When Zn$_2$Ge$_3$O$_8$ [P$\bar{3}$] is calculated with r²SCAN, the calculated minimum direct energy gap is 2.89 eV.
We ran RPBE on the (210) facet of InNiLa [Pnma] (remark: on (210), next to La and Ni) and found that its E$_a$(N$_2$(g) dissociative adsorption, RPBE) is 0.88 eV, its activation barrier E$_a$ for N$_2$(ads) dissociation calculated with the RPBE functional is 1.23 eV and its RPBE energy of the N$_2$ dissociation transition state relative to the gas-phase molecule and clean surface is 0.88 eV.
We ran r²SCAN on Cu$_{33}$Y$_4$ [P$\bar{3}$m1] and found that its volumetric mass density is 8.21 g/cc, its energy relative to the most stable decomposition products is 19 meV per atom, its cohesive energy is 4.02 eV atom⁻¹ and its density of states at the Fermi energy is 0.43 per eV per atom.
When Sc$_7$Y$_2$SrAs$_2$S$_8$ [C2/m] is calculated with r²SCAN, the volumetric mass density is 4.14 g/cc, the energy relative to the most stable decomposition products is 54 meV per atom, the cohesive energy is 5.43 eV atom⁻¹ and the density of states at the Fermi energy is 0.46 per eV per atom.
When HgBe$_4$Ta$_2$Hf$_{10}$Si$_8$Te$_4$ [C2/m] is calculated with r2SCAN+rVV10, the elastic modulus is 104 GPa.
When BiSe [R3m] is calculated with r2SCAN+D4, the V/N is 29.8 Å^3/atom. As measured, BiSe (Fm-3m) has a volume of 26.87 Å³/atom (diffraction).
We ran r²SCAN on V$_3$Pb$_3$Ca$_2$O$_{12}$F [P6$_3$/m] (no spin) and found that its V/N is 14.6 Å^3/atom.
We ran r2SCAN+U on Al2VO4 [P4122] and found that its volumetric mass density is 4.19 g/cc and its energy relative to the most stable decomposition products is 25 meV per atom.
When HfZrC2 [P4/mmm] is calculated with r²SCAN, the calculated bandgap is 0.00 eV.
We ran r2SCAN+rVV10 on TlCu2SiSe4 [I-42m] (remark: metallic, and in good metals electrons carry most of the heat) and found that its average sound velocity v$_m$ is 1.66 km/s, its maximum speed of sound in any direction is 3.82 km/s, its min. single-crystal sound speed (all directions) is 0.98 km/s, its longitudinal acoustic impedance of the polycrystalline aggregate is 20.2 MRayl and its Cahill minimum thermal conductivity κ$_{min}$ at 300 K is 0.42 W m⁻¹ K⁻¹.
We ran the study of a defect (r2SCAN, against HSE06's band edges, with one trapped carrier's self-interaction removed) on As on Se's site in La4O4TeSe [P4/mmm] and found that its ΔE$_f$ of the defect at midgap under optimal growth conditions for its formation is -0.10 eV.
We ran r²SCAN on Au$_9$AgCu$_{12}$Pd$_2$ [P4mm] and found that its modulus of elasticity in shear is 35 GPa and its elastic modulus is 97 GPa.
We ran r²SCAN on Ba3Ga6O11(O2) [C2] and found that its net spin moment is 0.00 μ_B/atom.
We ran r²SCAN on the (10$\bar{1}$4) facet of Fe$_{16}$ZrHf$_3$Sc$_4$ [R3m] and found that its surface energy γ is 2.36 J m⁻².
When Cs2W2O7 [P-1] is calculated with r²SCAN, the V/N is 22.0 Å^3/atom.
We ran HSE on Sr3CaTa2O9 [P21/c] and found that its calculated minimum direct energy gap is 5.38 eV.
When PtScP [Pnma] is calculated with r²SCAN, the volumetric mass density is 9.50 g/cc, the energy relative to the most stable decomposition products is -10 meV per atom, the cohesive energy is 5.72 eV atom⁻¹ and the density of states at the Fermi energy is 0.05 per eV per atom.
We ran r²SCAN on the (111) surface of Cs6CaGe8 [Pa-3] and found that its ionization potential (IP) is 2.54 eV.
When GaCuLa$_2$O$_6$ [R$\bar{3}$] is calculated with r²SCAN, the volumetric mass density is 7.18 g/cc, the energy relative to the most stable decomposition products is 37 meV per atom and the cohesive energy is 5.74 eV atom⁻¹.
When Al$_4$Rh$_4$Ba [P4/nmm] is calculated with r2SCAN+rVV10, the formation energy is -0.96 eV atom⁻¹.
We ran r²SCAN on CoW$_4$Si$_2$ [Cmmm] (element: Si) and found that its specific surface energy of the easiest face in its most favourable termination is 1.11 J m⁻², its electron work function for the energetically most favorable surface orientation and termination is 4.82 eV and its Si fraction of the lowest-energy surface in top view is 60 %.
We ran LDA against the same mixture relaxed again on Ta$_4$Ti$_2$CaN$_{10}$ [Cm] (compare: mixture) and found that its LDA decomposition energy (compound minus competing-phase mixture) is 50 meV per atom.
When Sn$_3$Pd$_2$CoTe$_3$ [Pca2$_1$] is calculated with r²SCAN, the V/N is 22.7 Å^3/atom.
When Al$_4$Ba$_5$Ge$_2$O$_7$ [P$\bar{3}$1c] is calculated with r²SCAN, the volumetric mass density is 4.48 g/cc, the energy relative to the most stable decomposition products is 59 meV per atom and the cohesive energy is 5.31 eV atom⁻¹.
We ran r2SCAN+rVV10 on the (10$\bar{1}$2) facet of GeS$_2$ [P3$_2$21] (remark: perhaps lowered by a distortion) and found that its surface energy γ is 0.35 J m⁻².
When W$_2$O$_5$ [P$\bar{1}$] is calculated with r²SCAN, the modulus of elasticity in shear is 96 GPa and the elastic modulus is 237 GPa.
When Mo$_{12}$Fe$_7$CoO$_{48}$ [P1] is calculated with r2SCAN+U, the incompressibility is 22 GPa.
When Tc$_2$Mo$_2$NbTaTi [Pnma] (element: Tc, temperature: 2000, vacancies: 2) is calculated with PET-MAD, by classical dynamics (remark: an upper limit), the log₁₀ of the technetium self-diffusion coefficient (or its upper limit) from molecular dynamics with a universal machine-learning potential at 2000 K with 2% of Tc sites vacant is -8.10 cm²/s.
When AlCoO$_3$ [R$\bar{3}$] is calculated with r²SCAN, the optical dielectric constant calculated with r2SCAN is 5.53.
When Al$_7$As$_5$Se$_3$ [Pmc2$_1$] is calculated with r2SCAN+rVV10, the volumetric mass density is 3.76 g/cc, the energy relative to the most stable decomposition products is 10 meV per atom and the cohesive energy is 4.03 eV atom⁻¹.
When CsPrBr4 [P4/nbm] is calculated with r2SCAN+rVV10, the volumetric mass density is 4.67 g/cc and the energy relative to the most stable decomposition products is 98 meV per atom.
We ran r²SCAN on Ga$_5$Mn$_2$ [P4/mbm] and found that its incompressibility is 83 GPa.